Simulation summary

PBE run on rock-salt scandium phosphide finished: density of states within about 0.2 eV of the Fermi energy = 0.128 states/eV per atom, Drude plasma energy ħω_p averaged over directions = 3.005 eV, (ρλ)_avg over directions = 39.45 10⁻¹⁶ Ω m²
PBEsol run on CsCl-type ScCu finished: density of states within about 0.2 eV of the Fermi energy = 0.659 states/eV per atom, Drude plasma energy ħω_p averaged over directions = 5.237 eV, (ρλ)_avg over directions = 9.564 10⁻¹⁶ Ω m²
r2SCAN run on hcp titanium finished: density of states within about 0.2 eV of the Fermi energy = 0.903 states/eV per atom, ⟨v_F⟩ = 3.017 10⁵ m/s, Drude plasma energy ħω_p averaged over directions = 3.904 eV, intraband plasma frequency ω_p (E ∥ ab) = 3.839 eV, Drude plasma frequency for light polarized along c = 4.032 eV, (ρλ)_avg over directions = 12.08 10⁻¹⁶ Ω m² [experiment: plasma energy = 2.52 eV (Drude fit by eye to infrared optical constants)]
WC run on rhombohedral TaSiC₂ in #160 finished: density of states within about 0.2 eV of the Fermi energy = 0.378 states/eV per atom, ⟨v_F⟩ = 3.804 10⁵ m/s
optB88-vdW run on hcp Sc in P63/mmc finished: density of states within about 0.2 eV of the Fermi energy = 1.967 states/eV per atom, ⟨v_F⟩ = 2.352 10⁵ m/s
r2SCAN run on hexagonal LiGaSb in #194 finished: density of states within about 0.2 eV of the Fermi energy = 0.172 states/eV per atom
PBEsol run on trigonal TaVCN in #156, in the TaNbCN lattice finished: density of states within about 0.2 eV of the Fermi energy = 0.871 states/eV per atom, ⟨v_F⟩ = 2.353 10⁵ m/s, spin polarisation near the Fermi level = -1.89 %, largest local magnetic moment (spin contribution) = 0.604 μ_B, Drude plasma energy ħω_p averaged over directions = 3.615 eV, intraband plasma frequency ω_p (E ∥ ab) = 3.068 eV
PBEsol run on trigonal SrAl₂Ga₂ in #164 finished: density of states within about 0.2 eV of the Fermi energy = 0.491 states/eV per atom, Drude plasma energy ħω_p averaged over directions = 4.883 eV, intraband plasma frequency ω_p (E ∥ ab) = 5.184 eV, Drude plasma frequency for light polarized along c = 4.219 eV, (ρλ)_avg over directions = 14.18 10⁻¹⁶ Ω m², ρ_0λ within the basal plane = 12.49 10⁻¹⁶ Ω m²